barium zincate (BaZnO2) in P3m1, No. 156, at 0.5 GPa by HSE06@PBE → theoretical band gap 2.47 eV
zinc-blende gallium antimonide in F-43m, No. 216, +2% biaxial strain in the (001) plane by PBE → lowest ω_opt(Γ) (< 0 if imaginary) 207.7 1/cm
L10 iron platinum, at 10 GPa by vdW-DF2 → N(E) within ~0.2 eV of E_F 0.608 states/eV per atom, mean Fermi velocity ⟨v_F⟩ 5.400 10⁵ m/s, spin polarization P close to the Fermi level -40.16 %, maximum spin magnetic moment on a single atom 2.893 μ_B; vs measured: FePt (P4/mmm): ordered moment = 2.8 μB (for Fe, by neutron diffraction, on a bulk sample)
Sc2GaN3 (scandium gallium nitride) in Immm, No. 71 by PBE (remark: without LO-TO splitting) → highest optical phonon frequency at Γ 578 1/cm
cubic PbZrO3 in Pm-3m by PBEsol (remark: without LO-TO splitting) → highest optical phonon frequency at Γ 552 1/cm
Cd3In2SnO8 (cadmium indium tin oxide) in Cm, No. 8 by PBE → V/N 15.1 Å³/atom
rock-salt cesium chloride, at 6 GPa by r2SCAN → cell parameter a 6.489 Å, density ρ 4.092 g/cc, nearest-neighbor distance averaged over all atoms 3.245 Å, d_min(Cl–first shell) 3.245 Å, distance from chlorine to the furthest atom in its first coordination sphere 3.245 Å, volume change -20.43 %; vs measured: CsCl (halite type, Fm-3m) at ambient pressure: density = 3.23 g/cm³ (high-temperature phase); CsCl (β (rock salt), Fm-3m) at ambient pressure: a = 7.11 Å (above 730 K)
ordered Hf0.75Zr0.25O2 in P-4m2, No. 115, -1.2% biaxial strain in the (001) plane by PBE → energy relative to the unstrained structure 6.048 meV/atom, mean in-plane stress σ_∥ (positive = tensile) -6.934 GPa
Ba-La-V compound BaLa2V5 in P6_3/mmc, No. 194 by PBE → cell parameter a 5.553 Å, cell length c 14.71 Å
TaCo2Ni in Pmm2 by PET-OMat-S (machine-learned potential) → Voigt–Reuss–Hill shear modulus 76.47 GPa, modulus of elasticity (Hill average) 202.0 GPa, ν_H 0.321, polycrystalline P-wave velocity 4.939 km/s, transverse sound velocity v_t of the polycrystalline aggregate 2.537 km/s, θ_D from elastic constants 364.6 K
HfPtTe4 (hafnium platinum telluride) in P2/m, No. 10, at 1 GPa by r²SCAN+D3(BJ) → N(E) within ~0.2 eV of E_F 0.290 states/eV per atom
Hf3MoN2 (hafnium molybdenum nitride) in Amm2, No. 38, +3.6% uniaxial strain along [001] by PBE → N(E) within ~0.2 eV of E_F 0.554 states/eV per atom, energy relative to the unstrained structure 18.13 meV/atom, stress along the uniaxial loading direction (positive for tension) 10.69 GPa
Sr2PdO3 (strontium palladium oxide) in Immm, No. 71 by PET-OMat-S+D3(BJ) (machine-learned potential) → V/N 15.1 Å³/atom; vs measured: volume = 15.05 Å³/atom (diffraction)
VPtTe4 (vanadium platinum telluride) in P2/m, No. 10, -1% biaxial strain in the (001) plane by LDA → N(E) within ~0.2 eV of E_F 0.636 states/eV per atom, spin polarization P close to the Fermi level 49.80 %, maximum spin magnetic moment on a single atom 1.570 μ_B
barium ruthenate (BaRuO3) in Cmmm, No. 65, on the lattice of SrRuO3 by PBEsol → magnetization M 0.22 Bohr magnetons per atom; vs measured: unstrained BaRuO3 (3C cubic perovskite, Pm-3m): saturation moment per atom = 0.16 μB
ordered Zr0.5Ti0.5O2 in Cm, No. 8, -1.6% uniaxial strain along [010] by LDA → V/N 12.9 Å³/atom